First-principles data

Al3PAs2 (space group I-4m2) by DFT (PBEsol) → cell length a 3.970 Å, unit-cell parameter c 16.80 Å, mass density 3.282 g/cm^3, mean nearest-neighbor separation 2.420 Å
InGaAl2N4 (space group P-42m, tetragonal), at p = 7.5 GPa by DFT (PBE) → cell length a 4.537 Å, unit-cell parameter c 4.528 Å, mass density 5.247 g/cm^3, mean nearest-neighbor separation 1.934 Å, minimum first-shell coordination distance d_min of In 2.103 Å, first-shell In bond distance (max.) 2.103 Å
stannite Cu2HgSnSe4 by r2SCAN meta-GGA → cell length a 5.864 Å, unit-cell parameter c 11.48 Å, mass density 6.410 g/cm^3, mean nearest-neighbor separation 2.473 Å, minimum first-shell coordination distance d_min of Sn 2.588 Å, first-shell Sn bond distance (max.) 2.588 Å; vs experiment: a = 5.829, c = 11.418 Å (diffraction), density = 6.514 g/cm³ (tetragonal, calculated from lattice parameters, X-ray)
La2MnAlO6 (space group P4/mmm), at 4 GPa by DFT (PBE) → cell length a 3.838 Å, unit-cell parameter c 7.616 Å, mass density 6.744 g/cm^3, mean nearest-neighbor separation 2.059 Å, minimum first-shell coordination distance d_min of Al 1.864 Å, first-shell Al bond distance (max.) 1.919 Å
ordered Ga0.5Al0.5N (space group Cm, monoclinic) by r2SCAN meta-GGA → cell length a 16.33 Å, cell length b 3.146 Å, unit-cell parameter c 5.095 Å, mass density 4.748 g/cm^3, mean nearest-neighbor separation 1.902 Å, conventional unit-cell parameter β 90.01 deg
InGaAl4N6 (space group P3m1, trigonal), at p = 2.5 GPa by DFT (PBEsol) → cell length a 3.171 Å, unit-cell parameter c 15.50 Å, mass density 4.631 g/cm^3, mean nearest-neighbor separation 1.906 Å, minimum first-shell coordination distance d_min of N 1.866 Å, first-shell N bond distance (max.) 2.055 Å
TiCo2Al2 (space group I4/mmm) by DFT (PBE) → cell length a 2.790 Å, unit-cell parameter c 17.22 Å, mass density 5.442 g/cm^3, mean nearest-neighbor separation 2.530 Å, minimum first-shell coordination distance d_min of Co 2.427 Å, first-shell Co bond distance (max.) 2.954 Å
HfWCN (space group P3m1) by DFT (PBEsol) → cell length a 2.971 Å, unit-cell parameter c 5.762 Å, mass density 14.64 g/cm^3, mean nearest-neighbor separation 2.203 Å
diamond cubic tin by r2SCAN meta-GGA → cell length a 6.568 Å, mass density 5.566 g/cm^3, mean nearest-neighbor separation 2.844 Å, minimum first-shell coordination distance d_min of Sn 2.844 Å, first-shell Sn bond distance (max.) 2.844 Å; vs experiment: a = 6.491 Å (diamond cubic, phase stable below 13.2 C), density = 5.75 g/cm³ (gray tin)
ReO3-type tungsten trioxide by DFT (PBEsol) → cell length a 3.808 Å, mass density 6.971 g/cm^3, mean nearest-neighbor separation 1.904 Å, minimum first-shell coordination distance d_min of W 1.904 Å, first-shell W bond distance (max.) 1.904 Å; vs experiment: a = 3.772 Å (powder); WO3 (P21/c): density = 7.16 g/cm³
NaMgHBr2 (space group Pmmm, orthorhombic), at p = 1 GPa by DFT (PBEsol) → cell length a 3.675 Å, cell length b 3.720 Å, unit-cell parameter c 7.378 Å, mass density 3.425 g/cm^3, mean nearest-neighbor separation 2.446 Å, minimum first-shell coordination distance d_min of H 1.838 Å
orthorhombic zinc germanium nitride, biaxially strained by +1% in the (001) plane by DFT (PBE) → cell length a 5.573 Å, cell length b 6.564 Å, unit-cell parameter c 5.229 Å, mass density 5.765 g/cm^3, mean nearest-neighbor separation 1.935 Å, minimum first-shell coordination distance d_min of N 1.889 Å; vs experiment: ZnGeN2 (Pna21): a = 5.45 Å (powder, neutron diffraction, on the paper's own axes)
hafnium silicate (space group P-6m2, hexagonal) by DFT (PBEsol) → cell length a 5.811 Å, unit-cell parameter c 9.415 Å, mass density 3.264 g/cm^3, mean nearest-neighbor separation 1.698 Å; vs experiment: HfSiO4 (tetragonal, I41/amd): density = 7 g/cm³ (298 K)
Ga4PAsSb2 (space group Cm, monoclinic) by DFT (PBEsol) → cell length a 13.63 Å, cell length b 4.128 Å, unit-cell parameter c 7.143 Å, mass density 5.272 g/cm^3, mean nearest-neighbor separation 2.461 Å, conventional unit-cell parameter β 100.1 deg
ScNbO4 (space group P-4m2), at 12 GPa by DFT (PBEsol) → cell length a 3.432 Å, unit-cell parameter c 5.009 Å, mass density 5.681 g/cm^3, mean nearest-neighbor separation 1.993 Å, average Sc-site bond length (8 nearest neighbors) 2.168 Å
ordered Ta0.5Nb0.5C (space group P-6m2, hexagonal), at p = 20 GPa by DFT (PBE) → cell length a 3.610 Å, unit-cell parameter c 4.345 Å, mass density 10.09 g/cm^3, mean nearest-neighbor separation 2.084 Å, minimum first-shell coordination distance d_min of C 2.084 Å, first-shell C bond distance (max.) 2.173 Å
HfO2 (space group P42/nmc), -1.6% biaxial strain in the (001) plane by DFT (PBEsol) → cell length a 3.495 Å, unit-cell parameter c 5.169 Å, mass density 11.07 g/cm^3, mean nearest-neighbor separation 2.041 Å, minimum first-shell coordination distance d_min of Hf 2.041 Å, first-shell Hf bond distance (max.) 2.041 Å; vs experiment: unstrained HfO2 (phase not stated): density = 10.2 g/cm³
SrHoNi2O5 (space group P4/mmm) by PBE+U → cell length a 3.832 Å, unit-cell parameter c 7.536 Å
Pd5In3 (space group Pbam, orthorhombic), biaxially strained by +1% in the (010) plane by DFT (PBE) → cell length a 5.807 Å, cell length b 11.21 Å, unit-cell parameter c 4.287 Å, mass density 10.43 g/cm^3, mean nearest-neighbor separation 2.770 Å, minimum first-shell coordination distance d_min of Pd 2.729 Å; vs experiment: Pd5In3 (Pbam): a = 5.6, b = 11.02, c = 4.239 Å (diffraction, on the paper's own axes)
Ba3ZrSn2O9 (space group P4/mmm), at 2 GPa by DFT (PBEsol) → cell length a 4.145 Å, unit-cell parameter c 12.36 Å, mass density 6.918 g/cm^3, mean nearest-neighbor separation 2.231 Å, minimum first-shell coordination distance d_min of O 2.046 Å, first-shell O bond distance (max.) 2.083 Å
LiAlHf2O6 (space group P4/mmm, tetragonal) by r2SCAN meta-GGA → cell length a 3.988 Å, unit-cell parameter c 8.044 Å, mass density 6.321 g/cm^3, mean nearest-neighbor separation 2.142 Å
Ge2SbAuTe5 (space group P3m1, trigonal) by DFT (PBE) → cell length a 4.250 Å, unit-cell parameter c 16.16 Å, mass density 7.239 g/cm^3, mean nearest-neighbor separation 2.949 Å, minimum first-shell coordination distance d_min of Au 2.813 Å, first-shell Au bond distance (max.) 2.983 Å
ordered W0.75Mo0.25S2, sheet by DFT (PBEsol) → cell length a 6.290 Å, mean nearest-neighbor separation 2.397 Å, thickness between the outermost atoms 3.132 Å, minimum first-shell coordination distance d_min of Mo 2.397 Å, first-shell Mo bond distance (max.) 2.397 Å
Sc2GaAl3N6 (space group Cm), +2% biaxial strain in the (100) plane by DFT (PBE) → cell length a 9.465 Å, cell length b 4.415 Å, unit-cell parameter c 6.134 Å, mass density 4.430 g/cm^3, mean nearest-neighbor separation 2.081 Å, minimum first-shell coordination distance d_min of Al 2.013 Å
Al2O3 (space group R3m), -1% biaxial strain in the (0001) plane by DFT (PBE) → cell length a 3.010 Å, unit-cell parameter c 17.61 Å, mass density 3.675 g/cm^3, mean nearest-neighbor separation 1.876 Å, minimum first-shell coordination distance d_min of O 1.738 Å, first-shell O bond distance (max.) 1.998 Å; vs experiment: unstrained Al2O3 (hexagonal, R-3c): density = 4 g/cm³
Cd3SeTe2 (space group Cm, monoclinic) by DFT (PBEsol) → cell length a 14.91 Å, cell length b 4.506 Å, unit-cell parameter c 12.67 Å, mass density 5.787 g/cm^3, mean nearest-neighbor separation 2.724 Å, conventional unit-cell parameter β 115.1 deg
MgBi2TiO6 (space group R-3, rhombohedral), biaxially strained by +1% in the (0001) plane by DFT (PBEsol) → cell length a 5.690 Å, unit-cell parameter c 13.26 Å, mass density 7.857 g/cm^3, mean nearest-neighbor separation 2.065 Å, minimum first-shell coordination distance d_min of Bi 2.389 Å, first-shell Bi bond distance (max.) 2.416 Å
HfPtS4 (space group P2/m, monoclinic), biaxially strained by -3.6% in the (100) plane by PBE+D3(BJ) → cell length a 5.802 Å, cell length b 3.460 Å, unit-cell parameter c 5.650 Å, mass density 7.354 g/cm^3, mean nearest-neighbor separation 2.429 Å, minimum first-shell coordination distance d_min of S 2.400 Å
Pd6GeSi2 (space group P-6, hexagonal) by DFT (PBE) → cell length a 6.621 Å, unit-cell parameter c 3.503 Å, mass density 9.581 g/cm^3, mean nearest-neighbor separation 2.502 Å, minimum first-shell coordination distance d_min of Pd 2.456 Å, first-shell Pd bond distance (max.) 2.954 Å
WTaTe4 (space group P-6m2), -1.5% biaxial strain in the (0001) plane by rev-vdW-DF2 → cell length a 3.551 Å, unit-cell parameter c 14.08 Å, mass density 9.456 g/cm^3, mean nearest-neighbor separation 2.761 Å, minimum first-shell coordination distance d_min of W 2.740 Å, first-shell W bond distance (max.) 2.740 Å
In2O3 (space group C2/m), +1% uniaxial strain along [001] by DFT (PBEsol) → cell length a 12.06 Å, cell length b 3.304 Å, unit-cell parameter c 6.933 Å, mass density 6.952 g/cm^3, mean nearest-neighbor separation 2.094 Å, minimum first-shell coordination distance d_min of In 2.059 Å; vs experiment: unstrained In2O3 (D5_3, Ia-3): density = 7.179 g/cm³
CaNi2P2 (space group I4/mmm), +1.2% uniaxial strain along [001] by DFT (PBEsol) → cell length a 3.849 Å, unit-cell parameter c 9.370 Å, mass density 5.249 g/cm^3, mean nearest-neighbor separation 2.399 Å, minimum first-shell coordination distance d_min of Ca 2.959 Å, first-shell Ca bond distance (max.) 3.032 Å; vs experiment: unstrained CaNi2P2 (I4/mmm): a = 3.916, c = 9.363 Å